With r²SCAN, we obtain for gadolinium pyrosilicate (Gd2Si2O7) (space group Pnma, orthorhombic) (remark: without LO-TO splitting) a highest-frequency Γ mode without LO–TO splitting of 1040 cm⁻¹.

With HSE06, we obtain for PbLa2Te4 (space group I-42d, tetragonal) a net magnetization of 0.00 μB per atom.

Calculations on the (0001) surface of Sc2TeI2 (space group R-3m) with r²SCAN+rVV10 yield a γ_surf of 0.12 J m-2.

Calculations on chalcopyrite magnesium silicon arsenide (space group I-42d, tetragonal) with r²SCAN yield a calculated energy gap of 1.53 eV. In experiments on it, the optical gap is 1.83 eV (at an unstated temperature).

With Boltzmann equation in the hybrid HSE06, we obtain for ZnPtO3 (space group R-3, rhombohedral) a coherence fraction κ_C/κ_L at 300 K (HSE06, BTE) of 2.05 %, a maximum-to-minimum directional phonon thermal conductivity ratio at 300 K from HSE06 of 2.05, a lowest principal lattice thermal conductivity κ_lat at T = 300 K with the HSE06 hybrid functional of 7.55 W/(m·K), a mean fractional phonon linewidth ⟨Γ/ω⟩ at T = 300 K from HSE06 of 1.0 % and a direction-averaged lattice thermal conductivity κ_lat at 300 K from the HSE06 phonon BTE of 12.84 W/(m·K).

Calculations on Cu2CdGeTe2S2 (space group C2, monoclinic) with phonons at Γ and the response to a field (r²SCAN) yield a DC dielectric constant specified in the AMSET settings of 14.1 and an effective energy of the polar optical phonons of 24 meV.

With r²SCAN0, we obtain for AgCd2F5 (space group Cmcm) a formation enthalpy of -2.17 eV per atom.

With r²SCAN, for the best-conducting or the mean polarisation, we obtain for HfTi5C3 (space group C2/m) (remark: above a zero of ε1 at 0.87 eV that is too damped to count) an energy of the first plasmon for the polarisation of highest conductivity or averaged over polarisations of 16.56 eV.